DFT results

When Ge3PbSi2 [P3m1, #156] ((0001) biaxial strain, ε = +1.5%) is calculated with PBE, the lattice parameter a is 4.188 Å, the lattice parameter c is 10.25 Å, the mass density is 5.131 g cm⁻³, the average nearest-neighbor distance is 2.488 Å, the minimum distance from Si to its nearest neighbors is 2.417 Å and the longest Si–neighbour distance in the first coordination sphere is 2.530 Å.

We ran PBEsol on AuI2K5O2 [Pbam, #55] (pressurized to 1 GPa) and found that its lattice parameter a is 7.030 Å, its lattice constant b is 13.75 Å, its lattice parameter c is 5.385 Å, its mass density is 4.329 g cm⁻³, its average nearest-neighbor distance is 2.618 Å and its minimum distance from O to its nearest neighbors is 2.015 Å. Measurements on AuI2K5O2 (Pbam) find a = 7.204, b = 14.027, c = 5.511 Å (diffraction, on the paper's own axes).

When Ni3Pd [Fm-3m, #225] is calculated with PBE, the lattice parameter a is 5.806 Å, the mass density is 9.589 g cm⁻³, the average nearest-neighbor distance is 2.514 Å and the minimum nearest-neighbour distance for Pd is 2.514 Å.

When MgTi4O8 [R-3m] is calculated with PBEsol, the lattice parameter a is 5.955 Å, the lattice parameter c is 14.08 Å, the mass density is 3.962 g cm⁻³, the average nearest-neighbor distance is 1.995 Å, the minimum distance from Mg to its nearest neighbors is 2.137 Å and the longest Mg–neighbour distance in the first coordination sphere is 2.137 Å.

We ran PBE on tin triphosphide [R-3m, #166] and found that its lattice parameter a is 7.460 Å, its lattice parameter c is 10.77 Å, its mass density is 4.061 g cm⁻³, its average nearest-neighbor distance is 2.354 Å, its minimum distance from Sn to its nearest neighbors is 2.709 Å and its longest Sn–neighbour distance in the first coordination sphere is 2.968 Å. In the lab, it shows a = 7.366 Å (XRD) and a density of 4.1 g/cm³ (273 K).

We ran PBEsol on C54 TiSi2 [Fddd] and found that its lattice parameter a is 4.762 Å, its lattice constant b is 8.182 Å, its lattice parameter c is 8.498 Å, its mass density is 4.174 g cm⁻³, its average nearest-neighbor distance is 2.523 Å and its minimum nearest-neighbour distance for Ti is 2.535 Å. Measurements on it find a = 4.8, b = 8.27, c = 8.55 Å (quoted from Rosenkranz and Frommeyer, on the paper's own axes) and a density of 4.15 g/cm³ (orthorhombic, theoretical density).

When GeO8SiTiZr [I-4m2, #119] (pressurized to 10 GPa) is calculated with PBEsol, the lattice parameter a is 6.391 Å, the lattice parameter c is 6.121 Å, the mass density is 4.886 g cm⁻³, the average nearest-neighbor distance is 1.757 Å and the mean Zr-site bond distance (CN = 4) is 2.009 Å.

When tantalum(IV) sulfide [R-3m, #166] is calculated with PBE+D3(BJ), the lattice parameter a is 3.328 Å, the lattice parameter c is 17.83 Å, the mass density is 7.136 g cm⁻³ and the average nearest-neighbor distance is 2.466 Å. When TaS2 (hexagonal, P63/mmc) is measured, the density is 6.86 g/cm³.

When ordered In0.75Ga0.25Te [I422, #97] ((110) biaxial strain, ε = -1.5%) is calculated with r2SCAN, the lattice parameter a is 8.445 Å, the lattice parameter c is 7.078 Å, the mass density is 6.084 g cm⁻³, the average nearest-neighbor distance is 2.999 Å, the minimum distance from Te to its nearest neighbors is 2.818 Å and the longest Te–neighbour distance in the first coordination sphere is 2.827 Å.

We ran PBEsol on MgCrO4 [I41/amd] and found that its lattice parameter a is 6.640 Å, its lattice parameter c is 6.089 Å, its mass density is 3.471 g cm⁻³ and its average nearest-neighbor distance is 1.718 Å.

When InN4Sc2Y [Pmm2, #25] is calculated with PBE, the lattice parameter a is 3.297 Å, the lattice constant b is 4.666 Å, the lattice parameter c is 6.581 Å, the mass density is 5.736 g cm⁻³, the average nearest-neighbor distance is 2.278 Å and the minimum distance from In to its nearest neighbors is 2.334 Å.

We ran PBE+D3(BJ) on Bi3Te2Se [P3m1] (-2.4% biaxial strain in the (0001) plane) and found that its lattice parameter a is 4.249 Å, its lattice parameter c is 24.09 Å, its mass density is 8.473 g cm⁻³, its average nearest-neighbor distance is 3.029 Å, its minimum distance from Bi to its nearest neighbors is 2.884 Å and its longest Bi–neighbour distance in the first coordination sphere is 3.241 Å.

When Fe6Ge6Zr [P6/mmm, #191] is calculated with PBE, the lattice parameter a is 5.064 Å, the lattice parameter c is 8.099 Å, the mass density is 7.960 g cm⁻³, the average nearest-neighbor distance is 2.525 Å, the minimum distance from Ge to its nearest neighbors is 2.491 Å and the longest Ge–neighbour distance in the first coordination sphere is 2.771 Å. As measured, Fe6Ge6Zr (P6/mmm) has a = 5.053, c = 8.028 Å (300 K, powder neutron diffraction).

We ran PBEsol on GeSb4Se8Sn [Cm, #8] ((010) biaxial strain, ε = +1.5%) and found that its lattice parameter a is 12.95 Å, its lattice constant b is 5.658 Å, its lattice parameter c is 11.63 Å, its mass density is 5.629 g cm⁻³, its average nearest-neighbor distance is 2.672 Å and its minimum distance from Sb to its nearest neighbors is 2.609 Å.

When F9Hg3KNi [P-6c2, #188] is calculated with PBE+U, the lattice parameter a is 6.922 Å and the lattice parameter c is 13.04 Å.

We ran r2SCAN on Au3Pd3Sn2 [Pmm2, #25] (pressurized to 4 GPa) and found that its lattice parameter a is 4.665 Å, its lattice constant b is 5.885 Å, its lattice parameter c is 4.940 Å, its mass density is 14.05 g cm⁻³, its average nearest-neighbor distance is 2.818 Å and its minimum distance from Au to its nearest neighbors is 2.798 Å.